Simulation summary

| Crystal | Space group | Theory | Result | measured |
|---|---|---|---|---|
| FeNi2Se2 | C2, #5 | r²SCAN | ΔHf -0.21 eV per atom | - |
| Cl2Fe | I-42d, #122 | r2SCAN+U | net magnetic moment μ 0.00 μ_B/atom | Cl2Fe (R-3m): saturation moment per atom = 1.467 μB (single crystal, in a saturating field, 4.2 K, saturation magnetisation above the metamagnetic transition) |